{"compound": "NaBGeO4", "space_group": "I-4", "system": "(100) surface, 7.2 Å film", "method": "HSEsol+SOC", "theoretical minimum direct band gap [eV]": 4.539}
{"compound": "Na2ZnPH", "space_group": "P21/m", "system": "(100) surface, 12.0 Å film", "method": "HSE06 hybrid DFT", "theoretical minimum direct band gap [eV]": 1.606}
{"compound": "SnCd2GeAs4(100) slab", "space_group": "I-4", "system": "thickness t = 6.0 Å", "method": "HSE06 hybrid DFT", "theoretical minimum direct band gap [eV]": 1.513}
{"compound": "silver antimony disulfide(001) slab", "space_group": "P2/c", "system": "thickness t = 16.2 Å", "method": "HSE06 hybrid DFT", "theoretical minimum direct band gap [eV]": 1.517, "observed": "bulk AgSbS2 (miargyrite, monoclinic, Cc): band gap = 1.72 eV (powder, diffuse reflectance spectroscopy)"}
{"compound": "lead tin sulfide Pb4SnS5", "space_group": "I4/m", "system": "(100) slab, thickness t = 9.3 Å", "method": "DFT (PBEsol)", "remark": "doubtful: the cells may differ in a second way, such as a distortion that only some of them made, so their differences needn't come from the stated change", "theoretical minimum direct band gap [eV]": 0.870}
{"compound": "ZrSn2S2Se4", "space_group": "Cm", "method": "HSE12s", "theoretical minimum direct band gap [eV]": 1.539}
{"compound": "Al6AsSb5(100) slab", "space_group": "C2", "system": "thickness t = 6.4 Å", "method": "HSE06 hybrid DFT", "theoretical minimum direct band gap [eV]": 0.660}
{"compound": "zirconium tin oxide ZrSnO4", "space_group": "C2/c", "system": "(001) slab, thickness t = 7.6 Å", "method": "HISS", "theoretical minimum direct band gap [eV]": 5.007}
{"compound": "silicon monophosphide", "space_group": "R-3m", "system": "sheet, 3-layer stack", "method": "HSE06+D3", "theoretical minimum direct band gap [eV]": 2.737, "observed": "bulk SiP (Cmc21): band gap = 1.71 eV"}
{"compound": "lutetium bismuth oxide LuBiO4", "space_group": "P2/c", "system": "(010) slab, thickness t = 10.8 Å", "method": "HSE06 hybrid DFT", "remark": "doubtful: the cells may differ in a second way, such as a distortion that only some of them made, so their differences needn't come from the stated change", "theoretical minimum direct band gap [eV]": 2.699}
{"compound": "ordered Hf0.2Zr0.8Se2", "space_group": "C2/m", "system": "sheet, 1 layer thick", "method": "HSE06+D3", "theoretical minimum direct band gap [eV]": 1.274}
{"compound": "CaSrNF", "space_group": "R3m", "method": "sX-LDA", "theoretical minimum direct band gap [eV]": 2.352}
{"compound": "GeTe", "space_group": "P4/m", "system": "(001) surface, 9.9 Å film", "method": "HISS", "theoretical minimum direct band gap [eV]": 1.425}
{"compound": "Rb2Sb2Al2O7(10-11) slab", "space_group": "P-3m1", "system": "thickness t = 12.7 Å", "method": "MVS", "theoretical minimum direct band gap [eV]": 2.712}
{"compound": "calcium fluorotitanate(001) slab", "space_group": "Fm-3m", "system": "thickness t = 16.5 Å", "method": "r2SCAN meta-GGA", "theoretical minimum direct band gap [eV]": 5.239}
{"compound": "Ag2ClBr", "space_group": "Fmm2", "system": "(010) surface, 17.7 Å film", "method": "WC", "theoretical minimum direct band gap [eV]": 1.527}
{"compound": "HgCdOSe(100) slab", "space_group": "Pca21", "system": "thickness t = 13.4 Å", "method": "DFT (PBEsol)", "theoretical minimum direct band gap [eV]": 0.380}
{"compound": "GeSSe", "space_group": "P21/c", "method": "HSE06+D3", "theoretical minimum direct band gap [eV]": 3.149}
{"compound": "ordered In2S1.5Se1.5", "space_group": "Pm", "system": "sheet, 2-layer stack", "method": "r²SCAN+D3(BJ)-ATM+SOC", "remark": "doubtful: the gap is so narrow that the bands may be crossed or inverted", "theoretical minimum direct band gap [eV]": 0.141}
{"compound": "zinc orthosilicate", "space_group": "I-42m", "method": "HSE12", "theoretical minimum direct band gap [eV]": 5.665, "observed": "Zn2SiO4 (willemite, R-3): band gap = 5.4 eV"}
{"compound": "YHBrI", "space_group": "P63mc", "system": "sheet, 4-layer stack", "method": "r²SCAN+D3(BJ)", "theoretical minimum direct band gap [eV]": 3.270}
{"compound": "Cu2Ca2PAs(11-20) slab", "space_group": "P-6m2", "system": "thickness t = 6.1 Å", "method": "HSE06 hybrid DFT", "theoretical minimum direct band gap [eV]": 1.128}
{"compound": "NaH2I", "space_group": "P21/m", "system": "sheet, 3 layers", "method": "DFT-LDA", "theoretical minimum direct band gap [eV]": 4.136}
{"compound": "Cu2CdGeSTe3", "space_group": "Cm", "system": "(010) surface, 8.4 Å film", "method": "HSE06 hybrid DFT", "theoretical minimum direct band gap [eV]": 1.583}